Calculated properties

## Pb2GaSbO6 (P4/mmm, tetragonal)
MACE-MPA-0 (machine-learned potential) results
volume per atom: 13.2 Å3/atom

## Mn3CoSi4 (R3), -3% uniaxial strain along [0001]
PBE results
density of states within about 0.2 eV of the Fermi energy: 0.607 states/eV per atom
spin polarization near the Fermi level: -19.27 %
maximum local spin moment: 0.662 μ_B
uniaxial stress (+ tensile, − compressive): -10.74 GPa

## ordered W0.5Mo0.5S0.5Te1.5 (P3m1, trigonal), +2.4% uniaxial strain along [1-100]
B3PW91 results
remark: doubtful: the step to a band edge, which was taken from another method's bands, may not hold here
computed band gap Eg: 0.86 eV

## CrFeCo4Ge2 (R-3m, rhombohedral)
PBE results
remark: doubtful: it includes the strain energy of another functional's geometry
E_f: -0.10 eV/atom

## Hf2Ru5N7 (C2/m, monoclinic)
PBE results
computed band gap Eg: 0.00 eV

## ordered GeS0.25Se0.25Te0.5 (Pm, monoclinic)
rev-vdW-DF2 results
remark: doubtful
a-axis length: 4.503 angstrom
c-axis lattice parameter: 11.29 angstrom

## ScAlO3 (Cm, monoclinic)
PBEsol results
computed band gap Eg: 3.82 eV

## CsCdI2Br (Pmmm, orthorhombic), -1.2% uniaxial strain along [010]
PBEsol results
longest Cs–neighbour distance in the first coordination sphere: 4.821 angstrom
mean transverse strain ε_trans: 0.339 %

## ScMg2Se3F (P-6m2)
PBEsol results
ε(0): 22.3

## Fe3Co4Mn5 (Pmmm, orthorhombic)
MACE-MPA-0 (machine-learned potential) results
compression modulus: 110 GPa

## ordered Mg0.5Zn0.25Cd0.25O (P-4m2, tetragonal), +2% uniaxial strain along [110], other dimensions held
RPBE results
remark: doubtful
harmonic average of the effective mass of holes over crystal directions: 0.724 m₀

## CoFe (R-3m, rhombohedral), +1.5% uniaxial strain along [0001]
PET-OMat-S (machine-learned potential) results
E_strained − E_unstrained: 1.604 meV atom⁻¹
uniaxial stress (+ tensile, − compressive): 3.022 GPa

## VNbS4 (P2/m, monoclinic)
PET-OMat-S (machine-learned potential) results
E_f: -0.81 eV/atom

## CuAu-ordered In0.5Ga0.5Sb (P-4m2, tetragonal), +2.4% uniaxial strain along [100]
PBE results
lowest ω_opt(Γ) (< 0 if imaginary): 43.12 cm-1

## IrCu (P-6m2, hexagonal), +1.5% biaxial strain in the (0001) plane
PET-OMat-S (machine-learned potential) results
remark: without LO-TO splitting
highest Γ-point phonon frequency: 230 cm-1

## Ba5Si3 (I4/mcm, tetragonal)
MACE-MPA-0 (machine-learned potential) results
elastic constant C44: 13.78 GPa
isotropic Poisson ratio (VRH): 0.305
polycrystalline longitudinal sound velocity: 3.183 km s⁻¹
transverse acoustic velocity vT in polycrystalline form: 1.687 km s⁻¹
θD from the mean sound velocity: 168.4 K

## LuCoB4 (Pbam, orthorhombic)
PBE results
magnetization M: 0.00 μ_B/atom

## Sc2InBiO6 (Cm)
PBEsol results
mean bond length between the Bi site and its 4 nearest neighbours: 2.331 angstrom

## ordered PbS0.5Se0.5 (P4/mmm, tetragonal), -1% uniaxial strain along [001]
MACE-MPA-0 (machine-learned potential) results
volume per atom: 28.6 Å3/atom

## ZnFeCr4S8 (F-43m, cubic)
MACE-MPA-0 (machine-learned potential) results
remark: not the ground state
volume per atom: 17.9 Å3/atom

## Mg3SbBi (P3m1, trigonal), +0.8% biaxial strain in the (0001) plane
PBEsol results
a-axis length: 4.640 angstrom
c-axis lattice parameter: 7.223 angstrom
crystal density: 4.977 g cm⁻³
average distance from each atom to its closest neighbor: 2.927 angstrom
shortest Bi nearest-neighbour distance: 2.899 angstrom
longest Bi–neighbour distance in the first coordination sphere: 3.133 angstrom

## Pb2SeCTe5 (P3m1, trigonal), on the lattice of Sn2SeCTe5
rev-vdW-DF2 results
average distance from each atom to its closest neighbor: 2.880 angstrom

## Mn3AgZn4 (Cmmm, orthorhombic)
PBEsol results
magnetization M: 1.10 μ_B/atom

## MnAu (C2/m, monoclinic), -1.5% biaxial strain in the (100) plane
PBEsol results
magnetization M: 0.00 μ_B/atom

## Zn3STe2 (P3m1, trigonal)
PBEsol results
electron band mass: 0.11 m₀

## L12 AuCu3 (Pm-3m)
PBE results
density of states within about 0.2 eV of the Fermi energy: 0.296 states/eV per atom
arithmetic mean of the Voigt and Reuss shear moduli: 46.09 GPa
polycrystalline Young's modulus (Hill): 124.7 GPa
elastic constant C11: 177.5 GPa
elastic constant C12: 122.5 GPa
elastic constant C44: 65.08 GPa
measured: C11 = 187 GPa (L1_2, single crystal, 298 K), C12 = 138.3 GPa (single crystal), C44 = 66.3 GPa (single crystal); AuCu3 (fcc, Fm-3m): Young's modulus = 114.74 GPa (polycrystal)

## Sr2TiNbSe6 (P4/mmm, tetragonal)
r2SCAN results
remark: doubtful: it includes the strain energy of another functional's geometry
E_f: -1.39 eV/atom

## Zr2Ti2VN5 (R-3m, rhombohedral), +0.8% biaxial strain in the (0001) plane
PBEsol results
a-axis length: 3.086 angstrom
c-axis lattice parameter: 37.16 angstrom
crystal density: 6.486 g cm⁻³
average distance from each atom to its closest neighbor: 2.155 angstrom
shortest V nearest-neighbour distance: 2.105 angstrom
longest V–neighbour distance in the first coordination sphere: 2.105 angstrom

## AuAl (Pm-3m)
revPBE+D3(BJ) results
computed band gap Eg: 0.00 eV
measured: AuAl (monoclinic B31, P21/m): band gap = 0 eV (metallic, no gap)

## tetragonal rutile SnO2
r2SCAN results
volume per atom: 12.1 Å3/atom
measured: volume = 11.91 Å³/atom (diffraction)

## CsCl-type LaHg (Pm-3m, cubic)
PBEsol results
density of states within about 0.2 eV of the Fermi energy: 1.369 states/eV per atom
Fermi velocity averaged over the Fermi surface: 3.420 10⁵ m/s
ħω_p (directional average): 4.868 eV
mean ρ0 × λ over crystal directions: 10.12 10⁻¹⁶ Ω m²

## NaGaOS (P3m1, trigonal)
PBE results
E_f: -0.94 eV/atom